DFT results

Q: What does LDA give for BiSb3Se6 (R3m)?
A: The lowest zone-center optical phonon frequency (negative if imaginary) is 24.32 cm^-1.

Task: estimate the GFN1-xTB (tight binding) result for NbWSSe<sub>3</sub> (P3m1) ((0001) biaxial strain, ε = -0.5%).
Answer: density of states within about 0.2 eV of the Fermi energy 0.789 states/eV per atom, strain energy E<sub>s</sub> 0.492 meV atom⁻¹ and average in-plane stress (σ<sub>xx</sub> + σ<sub>yy</sub>)/2 (tensile > 0) -0.723 GPa

Experimentally, unstrained CaIrO3 (Cmcm) has a saturation moment per atom of 0.008 μB (polycrystal, 5 K, SQUID magnetometry).
Task: estimate the PBEsol result for calcium iridate (Cmcm) ((001) biaxial strain, ε = +1.6%).
Answer: net spin moment 0.1 μB/atom

Experimentally, unstrained MgAl2S4 (Pnma) has a band gap of 4.14 eV (single crystal, 300 K, optical energy gap).
Task: estimate the HSE06@PBE result for olivine-type magnesium thioaluminate ((010) plane strained biaxially by +2.25%, remaining dimensions unchanged).
Answer: calculated min. direct gap 3.974 eV

Task: estimate the PBEsol result for MnOsSn (P6<sub>3</sub>/mmc) (remark: doubtful).
Answer: net spin moment 1.0 μB/atom

Q: What does PBE give for MgPb<sub>2</sub>TeO<sub>6</sub> (P4/mmm) (P4/mmm ordered phase, 67% dissimilar pairs)?
A: The ΔE relative to the Fm-3m configuration is 111.4 meV atom⁻¹.

Experiment gives GaP0.5As0.5 (alloy, F-43m) a band gap of 2.05 eV.
Task: estimate the HSE06@PBE result for Ga2PAs (Pmc21).
Answer: calculated band gap E<sub>g</sub> 1.6 eV

Task: estimate the PBEsol result for TlH<sub>2</sub>F (P4/mmm) (in the InH<sub>2</sub>F lattice).
Answer: density of states within about 0.2 eV of the Fermi energy 0.082 states/eV per atom